TlSbF4 (P21/c): calculated and measured properties

Volume: calculated: r2SCAN 17.77 Å³/atom | experiment: 18.04 Å³/atom (diffraction)